As measured, InS (Pnnm) has a band gap of 1.9 eV (single crystal, 300 K, optical measurements). We ran N12-SX on indium monosulfide (#166) and found that its calculated band-gap energy is 1.76 eV.

We ran HSE06+D3 on Ca₂AsPS₆ (#146) (remark: without LO-TO splitting) and found that its highest Γ-point phonon frequency is 586 cm^-1.

We ran HSE on InGa₄PBi₄ (#160) (at the lattice parameters of InGa₄PSb₄) and found that its calculated band-gap energy is 0.00 eV.

When the Sc-Co-Pt compound Sc₃CoPt₂ (#123) is calculated with BEEF-vdW, the V/N is 17.3 Å³ per atom.

When Ag₂ZnSnS₃Se (#1) is calculated with PET-MAD-S 1.6 (machine-learned potential) (remark: without LO-TO splitting), the highest Γ-point phonon frequency is 320 cm^-1.

We ran r²SCAN on the Pt-Pd-Li-Ag compound Pt₄Pd₆LiAg (#139) and found that its formation energy from the elements is -0.10 eV/atom.

We ran r²SCAN on CdMg2Zn2STe4 (Cm) and found that its calculated band-gap energy is 1.83 eV.

When manganese silicide (MnSi₄) (#139) is calculated with LDA, the DOS within ~0.4 eV of EF is 0.559 states/eV per atom, the spin polarization ratio near the Fermi energy is -9.48 % and the largest local magnetic moment (spin contribution) is 0.337 μB.

We ran r²SCAN on L10 AuCu (#123) (uniaxial strain ∥ [110]: +1%) and found that its lowest zone-centre optic mode frequency (negative when imaginary) is 141.9 cm^-1.

Experimentally, unstrained Ba2OTe (P4/nmm) has a band gap of 2.93 eV (single crystal, optical absorption edge). We ran GGA-PBEsol on Ba₂OTe (#129) (sheared by +4.5% between the [001] and [100] axes) and found that its calculated band-gap energy is 1.68 eV.

When the Mn-Co-Al compound Mn₂CoAl (#216) (under biaxial strain of -1.5% in the (110) plane) is calculated with PBEsol+DMFT, the maximum PM-phase persistent d-shell moment is 3.022 μB and the largest equal-time local magnetic moment of any d shell is 3.315 μB.

We ran r²SCAN on magnesium acetylide (#12) and found that its calculated minimum direct energy gap is 4.011 eV.

We ran GFN1-xTB (tight binding) on ZrPt2SSe5 (P3m1) (remark: doubtful: it relaxed to a cell whose proportions differ from the given one's by over 8%) and found that its DOS within ~0.2 eV of EF is 0.751 states/eV per atom.

We ran LDA on the Ni-Cu compound NiCu₃ (#65) (remark: doubtful: it includes the strain energy of another functional's geometry) and found that its energy difference ΔE with respect to the I4/mmm phase is -4.65 meV per atom.

When the Ca-Cd-Y-Zn compound CaCdYZn (#99) is calculated with r²SCAN, the formation energy from the elements is -0.36 eV/atom.

When MgInNO (Pmc21) is calculated with GGA-PBEsol, the lowest zone-centre optic mode frequency (negative when imaginary) is 76.72 cm^-1.